Q: What does HSE06 give for N₂WZn (P6₃mc) (remark: without LO-TO splitting)?
A: The highest phonon wavenumber at q = 0 (without LO–TO splitting) is 897 cm⁻¹.

Q: What does r2SCAN give for BaSO4 (Cmcm)?
A: The V/N is 17.0 Å3/atom.
Experiment gives BaSO4 (Pnma) a volume of 14.46 Å³/atom (diffraction).

Q: What does HISS give for GeRu₅ (P2/m) (uniaxially strained by +2% along [010])?
A: The calculated bandgap is 0.00 eV.

Task: estimate the r2SCAN+D4 result for BrH₃S (R3m) (uniaxially strained by +1.5% along [11̄00]).
Answer: E(ε) − E(0) 0.234 meV per atom and σ_uniaxial (tensile > 0) 0.344 GPa

Q: What does WC give for NbRu₂Ti (C2/m)?
A: The density of states within about 0.4 eV of the Fermi energy is 1.164 states/eV per atom.

Q: What does r2SCAN give for HgTi₂ (I4/mmm)?
A: The V/N is 18.0 Å3/atom.

Task: estimate the r2SCAN result for CdCN2 (R-3m) (+1% biaxial strain in the (0001) plane).
Answer: calculated lowest direct bandgap 2.728 eV

Task: estimate the PBEsol result for AuIO₂Sr₂ (R3̄m).
Answer: V/N 24.1 Å3/atom

Task: estimate the PBEsol result for Cu₂NiPt (P4/mmm).
Answer: ΔEf -0.06 eV/atom

Task: estimate the HSE06+D3(BJ) result for ordered Zr₀.₂₅Ti₀.₇₅S₂ (R3̄m).
Answer: calculated bandgap 0.79 eV

Task: estimate the PET-OMat-S (machine-learned potential) result for ScInN2 (C2/m) (-1.2% uniaxial strain along [001]).
Answer: V/N 12.2 Å3/atom

Q: What does PBEsol give for ordered Cd₀.₇₅Zn₀.₂₅Se (P4̄3m)?
A: The V/N is 26.6 Å3/atom.

Task: estimate the RPA@r2SCAN result for AgSbSr (P6̄m2).
Answer: ΔEf -0.77 eV/atom

Task: estimate the r2SCAN result for CoGaMn₂ (F4̄3m) (remark: doubtful: the run may have ended in a false, metastable or unconverged electronic or spin state).
Answer: lattice parameter a 5.893 Å, crystal density 7.741 g/cm3 and average nearest-neighbor distance 2.552 Å
Experimentally, it has a = 5.877 Å (polycrystal, powder XRD).

Q: What does DD-RSH-CAM give for 2H-CSi?
A: The calculated bandgap is 3.42 eV.
Experiment gives it a band gap of 3.3 eV (2H).

Task: estimate the r2SCAN+D3(BJ) result for ordered MoSe₀.₅Te₁.₅ (Pm) (uniaxially strained by +1.5% along [100]) (remark: without LO-TO splitting).
Answer: highest phonon wavenumber at q = 0 (without LO–TO splitting) 315 cm⁻¹